Simulation summary

1. ordered W₀.₂₅Mo₀.₇₅S₁.₂₅Se₀.₇₅ in No. 8: r²SCAN+D3(BJ)-ATM (remark: doubtful) effective mass of electrons 0.55 m_e
2. C₃Ta₂W in No. 71: MACE-MPA-0 (machine-learned potential) cell volume per atom 11.0 Å^3/atom
3. D0a Ni₃Ta, +1% uniaxial strain along [001]: GGA-PBE average DOS within approximately ±0.2 eV of the Fermi level 0.627 states/eV per atom, E_strain 0.895 meV/atom, σ (uniaxial, tension positive) 2.467 GPa
4. N₂ScY in No. 8: LAK (remark: doubtful: it includes the strain energy of another functional's geometry) total-energy difference E − E(ordered C2/m) -4.155 meV/atom
5. AlAs₃GaIn in No. 44: PW91 effective mass of electrons 0.04 m_e
6. boron carbide (B₁₃C₂): GGA-PBE formation energy per atom -0.09 eV/atom
7. ordered YSc₀.₅In₀.₅N₂ in No. 47: TPSS cell volume per atom 13.5 Å^3/atom
8. Ge5Si3 in P3m1: WC (remark: doubtful: it includes the strain energy of another functional's geometry) formation energy per atom 0.02 eV/atom
9. HfO₅W in No. 8: PET-OMAD-S (machine-learned potential) cell volume per atom 14.1 Å^3/atom
10. ordered TlGaSe₁.₅Te₀.₂₅S₀.₂₅ in No. 38: GGA-PBE computed minimum vertical band gap 0.563 eV
11. C₆GeSi₅ in No. 156: SevenNet-l3i5+D3(BJ) (machine-learned potential) formation energy per atom -0.19 eV/atom
12. N₂SnTi₄Zn in No. 187, +0.5% biaxial strain in the (0001) plane: DFT-LDA lattice parameter a 3.034 Å, unit cell dimension c 13.16 Å, ρ_calc 6.388 g/cc, average nearest-neighbor distance 2.248 Å, distance from nitrogen to the closest atom in its first coordination shell 2.052 Å, maximum distance from N to its first-shell neighbors 2.078 Å
13. Hf₃N₄V in No. 221: r²SCAN (remark: doubtful) cell volume per atom 10.9 Å^3/atom
14. WMoS4, sheet, +1.5% uniaxial strain along a shortest lattice vector, other dimensions held: HSE computed bandgap 2.11 eV
15. ordered ScIn₀.₅Ga₀.₅O₃ in No. 146, +0.5% biaxial strain in the (0001) plane: GGA-PBEsol effective mass of electrons 0.42 m_e
16. SiGe in P3m1, +0.75% biaxial strain in the (0001) plane: GFN1-xTB (tight binding) E_strain 1.216 meV/atom, average in-plane normal stress (+ tensile, − compressive) 1.128 GPa
17. BiFeO₃ in No. 161, +1% biaxial strain in the (0001) plane, other dimensions held: PET-OMat-S (machine-learned potential) (remark: not the ground state) E_strain 2.502 meV/atom, average in-plane normal stress (+ tensile, − compressive) 3.049 GPa
18. MoNbSe4 in P-6m2: PBE+D3(BJ) average DOS within approximately ±0.2 eV of the Fermi level 0.466 states/eV per atom
19. VSi5C5Sn in Cm: GGA-PBEsol average of the 4 shortest interatomic distances from the V site 2.256 Å
20. ordered Na₂MgSe₀.₅S₁.₅ in No. 1: GGA-PBEsol formation energy per atom -1.10 eV/atom
21. ferroelectric LiTaO3 in R3c: HSE06@PBE computed bandgap 5.75 eV; vs measured: band gap = 4.8 eV (powder, UV-vis diffuse reflectance)
22. As₂Ga₃P in No. 156, on the lattice of In3PAs2: GFN1-xTB (tight binding) shear modulus (VRH average) 23.81 GPa, polycrystalline Young's modulus (Hill) 55.16 GPa, elastic stiffness c11 59.90 GPa, elastic stiffness c12 12.35 GPa, elastic stiffness c13 8.46 GPa, elastic stiffness c33 63.83 GPa
23. La2YAl3O9 in P4/mmm, +1.5% biaxial strain in the (001) plane: r²SCAN strain perpendicular to the (001) plane -1.038 %
24. MnSb₂V in No. 164: AM05 total magnetic moment per atom 1.03 Bohr magnetons per atom